Simulation summary

1. monoclinic Ni₅Co₆ (C2/m): hybrid DFT (HSE06) (remark: doubtful: it includes the strain energy of another functional's geometry) formation energy from the elements -0.08 eV atom⁻¹
2. triclinic K₂MgH₄Cr₂O₁₀ (P-1), As_{O} (site 3 of 5), 1 in 20: DFT-PBEsol calculated largest spacing between adjacent energy levels near the Fermi level 1.158 eV, calculated highest occupied to lowest unoccupied eigenvalue gap 0.394 eV
3. trigonal RuRhCoAl₃ (P3m1): r2SCAN+rVV10 (remark: doubtful: it includes the strain energy of another functional's geometry) formation energy from the elements -0.83 eV atom⁻¹
4. ZnCdHg2Te4 (Cm): DFT-PBEsol volume 32.9 A^3/atom
5. GaAl2BN4 (I-4), Sn substituting for Ga, 1 in 5: r2SCAN+rVV10 (remark: doubtful: the moment doesn't fit the electron count, so bands are partly filled on this k-mesh) net μ_spin per cell 0.556 μB, maximum atom-resolved spin moment 0.045 μB
6. tetragonal Ba₅Sr₄Mg (P4/mmm), (101) surface, 12.9 Å film: DFT (r2SCAN) density of states within about 0.2 eV of the Fermi energy 1.504 states/eV per atom
7. hexagonal Mg₃Y₃Au₂Cu (P-62m): DFT (r2SCAN) density of states within about 0.2 eV of the Fermi energy 0.730 states/eV per atom
8. hexagonal CaCuBi (P6₃mc): DFT-PBEsol (remark: without LO-TO splitting) highest-frequency Γ mode without LO–TO splitting 224 cm⁻¹
9. orthorhombic ordered Mg₀.₂Zn₀.₈O (Immm), (010) surface, 4.3 Å film: HISS E_vac − E_CBM 2.74 eV [experimental value: Mg0.2Zn0.8O (P63mc): electron affinity 3.7 eV (film, UPS and UV-vis Tauc gap)]
10. triclinic Mn₃Fe₆Co₂Ni₄ (P-1): PET-OMat-S (machine-learned potential) shear sound speed (polycrystalline) 3.231 km s⁻¹, Debye temperature derived from elastic moduli 476.4 K
11. hexagonal DyCd₂ (P6/mmm), (11-20) surface, 9.9 Å film: DFT-PBEsol mean nearest-neighbour distance 2.985 Å, film thickness (nucleus to nucleus) 7.538 Å, shortest interatomic distance 2.803 Å
12. orthorhombic Sr₃Al₂Sn₂ (Immm), (100) surface, 4.5 Å film: DFT-PBEsol γ_surf 0.82 J m⁻²
13. monoclinic ordered Zr₀.₅Ti₀.₅Se₂ (P2/m): BEEF-vdW (remark: doubtful: it relaxed to a cell whose proportions differ from the given one's by over 8%) density of states within about 0.4 eV of the Fermi energy 0.264 states/eV per atom
14. tetragonal BaPd₂GeAs (I4/mmm), (100) surface, 4.4 Å film: hybrid DFT (HSE06) (remark: doubtful: it includes the strain energy of another functional's geometry) γ_surf 0.99 J m⁻²
15. Sr3IrO6 (P21/c): optB88-vdW (remark: not the ground state) maximum atom-resolved spin moment 1.476 μB
16. orthorhombic ordered Si₀.₅Ge₀.₃₇₅Sn₀.₁₂₅ (Cmm2), Va_{Sn} (q = 0), 32-atom cell, from the pure elements: DFT-PBEsol E_form 2.59 eV